First-principles data

We ran PET-OMat-S (machine-learned potential) on hexagonal molybdenum monophosphide (+3% biaxial strain in the (11-20) plane) and found that its volume is 15.1 Å³/atom. Experimentally, unstrained MoP (P-6m2) has a volume of 14.35 Å³/atom (diffraction). When LaAgCdSb2 (P3m1, No. 156) (at 4 GPa) is calculated with PET-OMat-S+D3(BJ) (machine-learned potential), the volume is 26.1 Å³/atom. We ran DFT (PBEsol) on Ti3Ag (P4/mmm, No. 123) and found that its volume is 16.5 Å³/atom. Experiment gives it a volume of 17.31 Å³/atom (diffraction). When Hg2AgInSe4 (I-42m, No. 121) is calculated with LAK, the volume is 30.6 Å³/atom. We ran optPBE-vdW on TiPt4 (I4/m, No. 87) and found that its volume is 15.7 Å³/atom. We ran HSE06 hybrid DFT on Co3Ni (Pm-3m) (at 3 GPa) and found that its volume is 10.9 Å³/atom. When cadmium(II) telluride is calculated with r2SCAN meta-GGA, the volume is 35.3 Å³/atom. In the lab, CdTe (F-43m) shows a volume of 34.01 Å³/atom (diffraction). We ran PET-OMAD-S (machine-learned potential) on TaZr3 (Pmm2) and found that its volume is 20.9 Å³/atom. When LiZn2ScSe4 (I-42m, No. 121) (at 1 GPa) is calculated with r2SCAN meta-GGA, the volume is 23.8 Å³/atom. When CdIn2SnO6 (R-3) is calculated with TM, the volume is 13.6 Å³/atom. We ran HSE06 hybrid DFT on ordered Cs0.5Rb1.5S (P-4m2, No. 115) and found that its volume is 40.9 Å³/atom. When HfNbAg (P4/nmm, No. 129) is calculated with PET-OMat-S (machine-learned potential), the volume is 19.1 Å³/atom. We ran r2SCAN meta-GGA on V3Nb3Pt2 (Pmm2, No. 25) and found that its volume is 15.6 Å³/atom. We ran DFT (PBEsol) on CdHg2Zn3Te6 (Pmm2) and found that its volume is 31.0 Å³/atom. When CaLaLiS3 (C2/m) is calculated with PET-MAD-S 1.6 (machine-learned potential), the volume is 23.4 Å³/atom. We ran DFT (PBEsol) on tetragonal SrHfO3 (I4/mcm) (+3% biaxial strain in the (001) plane) and found that its volume is 14.1 Å³/atom.